Simulation summary

formula  symmetry  system  method  theoretical VBM–CBM gap [eV]  expt.
HfTiO4  C2/m  (100) surface, 15.4 Å film  DFT (PBE)  2.28  HfTiO4 (orthorhombic, Pbcn): optical gap = 3.42 eV (nanostructure, nanocrystalline sputtered film, allowed indirect transition, optical transmission)
β-MoSi2  P6222  (11-20) surface, 3.8 Å film  r2SCAN meta-GGA  0.00  -
CuPt-type In0.5Al0.5P  -  (11-20) surface, 8.1 Å thick layer  HSE06@PBE  2.18  In0.5Al0.5P (alloy, F-43m): smallest direct gap = 2.69 eV (film, 5 K)
Ba2SnO4  -  (001) film, about 13 Å thick, with Sr for the outermost Ba  DFT (PBE)  2.50  -